First-principles data

According to r2SCAN+rVV10, trigonal Sc28InAs18Te14 in #164 (spin-restricted) has a volume of 24.5 Å³/atom.
According to r2SCANh, Ba7ZnNb16O48 in Pm has a density of 5.50 g/cm³ and an energy above competing phases of 27 meV/atom.
At the DFT-r2SCAN level, orthorhombic Rh3As2Se4 in #61 shows an energy of formation of -0.59 eV/atom.
At the r2SCAN+rVV10 level, tetragonal Bi4Cu8O4S7 in #119 shows a shear modulus of 37 GPa and a Young's modulus of 98 GPa.
According to DFT-r2SCAN, tetragonal RhPt2Cu in #123 has a shear modulus of 97 GPa and a Young's modulus of 256 GPa.
According to DFT-r2SCAN, monoclinic Li7Zn4InSi4S16(11-1) surface in #3 (remark: perhaps lowered by a distortion) has a surface energy of 0.28 J/m2.
At the PBEsol, at the ground state's structure level, tetragonal LaMgAlSiN4 in #82 shows an estimated depth of Ce³⁺'s 5d level below the conduction band of 0.18 eV.
According to r2SCAN+U, hexagonal CaNiO3 in #182 has a mean surface energy of the equilibrium shape of 1.04 J/m², a share of the equilibrium shape on its main form of face of 69 %, a flatness of the equilibrium shape of 1, an elongation of the equilibrium shape of 2.12, a sphericity of the equilibrium shape of 0.86 and a formation energy of a 5 nm particle of -1.731 eV per atom.
At the r2SCAN+U level, trigonal WTeO6 in #164 shows a density of 6.04 g/cm³ and an energy above competing phases of 31 meV/atom.
At the DFT-r2SCAN level, triclinic BiCuBr4(011) surface in #2 shows a surface energy of 0.12 J/m2.
According to DFT-HSE06, triclinic BiAs3O6 in #2 has a calculated least direct gap of 4.10 eV, a calculated band gap with spin-orbit coupling of 3.30 eV, a density of 4.55 g/cm³ and an energy above competing phases of 52 meV/atom.
At the DFT-r2SCAN level, tetragonal Ag3TaTe4(101) surface in #121 shows a surface energy of 0.07 J/m2.
At the DFT-r2SCAN level, trigonal La3O4 in #164 shows an energy of formation of -3.48 eV/atom.
According to DFT-HSE06, cubic ordered Hg0.5Zn0.5In2Se4 in #216 has a calculated band gap of 0.74 eV.
According to r2SCAN+U, orthorhombic Ba4Cu3O6(CO3) in #44 has an energy of formation of -2.05 eV/atom.
According to DFT-r2SCAN, Hf4Ni15Sn in P4/mmm has an energy of formation of -0.41 eV/atom.
At the r2SCAN+rVV10 level, monoclinic Cs2Bi2Ta2WO12 in #12 shows a net moment of 0.00 μB/atom.
At the DFT-PBEsol level, tetragonal Hf2TiOs2Pd2 in #139 shows a density of 14.86 g/cm³, an energy above competing phases of 67 meV/atom and a states at Fermi level of 0.37 per eV per atom.
According to DFT-r2SCAN, hexagonal Zr3Os3GeP2(11-20) surface in #189 has a surface energy of 2.17 J/m2.
According to r2SCAN+rVV10, hexagonal RbYO2 in #194 has a bulk modulus of 91 GPa.
At the an estimate of Ce³⁺'s light (PBEsol ΔSCF and a learned potential's force constants, scaled to measurement) level, tetragonal BaMg2Ga2N4 in #83 shows an estimated energy of Ce³⁺'s 5d-4f emission of 2.36 eV.
According to r2SCAN+rVV10, triclinic PbBi30TcSe40S8 in #1 has a volume of 29.6 Å³/atom.
According to DFT-r2SCAN, tetragonal MoNi4Cu2Bi in #119 has a net moment of 0.00 μB/atom.
According to a learned potential, on slabs that it relaxed and DFT didn't, cubic Zr3Pd2InN in #227 has a mean surface energy of the equilibrium shape, from slabs that a learned potential relaxed and DFT didn't of 2.16 J/m², a share of the equilibrium shape on its main form of face, from slabs that a learned potential relaxed and DFT didn't of 32 %, a flatness of the equilibrium shape, from slabs that a learned potential relaxed and DFT didn't of 1, an elongation of the equilibrium shape, from slabs that a learned potential relaxed and DFT didn't of 1 and a sphericity of the equilibrium shape, from slabs that a learned potential relaxed and DFT didn't of 0.98.